DFT results

formula  space group  case  experiment  theory  remark  result
Cd2GeAs4  Pnma  -  -  SCAN+rVV10  doubtful: it includes the strain energy of another functional's geometry  E_f -0.09 eV per atom
SnSi7C2  Cm, No. 8  -  -  DFT (PBEsol)  -  D(E) averaged from about 0.4 eV below to about 0.4 eV above E_F 0.079 states/eV per atom
BaPdNiZn  R3m, No. 160  (11-20) face, 8.6 Å thick layer  -  r2SCAN+rVV10  -  D(E) averaged from about 0.2 eV below to about 0.2 eV above E_F 0.530 states/eV per atom
Ca3Ag2Zn7  C2/m, No. 12  neutral Ca-on-Ag antisite defect, 36-atom simulation cell  -  N12  -  D(E) averaged from about 0.4 eV below to about 0.4 eV above E_F 0.469 states/eV per atom
MgAg3ZnGa  P2_1/m, No. 11  (100) face, 7.4 Å thick layer  -  DFT (r2SCAN)  -  vacuum work function 4.15 eV
AsSeCl  -  neutral As-site vacancy in a sheet, 36-atom simulation cell  -  DFT (r2SCAN)  doubtful  vacuum work function 5.79 eV
Rh3Sn4  -  thin (100)-oriented layer, around 12 angstroms thick, outermost rhodium swapped out for cobalt  -  DFT (PBEsol)  -  nearest-neighbor distance averaged over all atoms 2.565 Å; thickness excluding van der Waals radii 10.69 Å; minimum distance d_min from a substitution site to any atom in the rest of the slab 2.479 Å
Ca2RhGeSn  C2/m, No. 12  neutral Ca-site vacancy (6-fold site), 30-atom supercell, elemental reference states  -  hybrid DFT (HSE06)  doubtful: it includes the strain energy of another functional's geometry  defect formation energy 2.53 eV
MoSi2-type Cr2Al  -  Na substitutional on Cr, 1/18 substitution  -  DFT-LDA  -  D(E) averaged from about 0.4 eV below to about 0.4 eV above E_F 0.790 states/eV per atom
SrPdZnGa  R3m, No. 160  neutral Pd-site vacancy, 32-atom supercell, elemental reference states  -  DFT (PBEsol)  -  defect formation energy 1.66 eV
Hf2SSe3  P3m1, No. 156  -  Hf2SSe3 (alloy, P-3m1): band gap 1.35 eV (300 K, optical absorption edge)  PBE0@PBE  -  calculated largest E_g near the Fermi energy 1.935 eV; calculated energy of the lowest unoccupied state relative to the highest occupied state 1.935 eV
Bi3Sb2Te2  C2/m, No. 12  -  -  PET-MAD-S 1.6 (machine-learned potential)  -  frequency of the lowest Γ-point optical mode (negative values denote imaginary frequencies) 26.17 cm⁻¹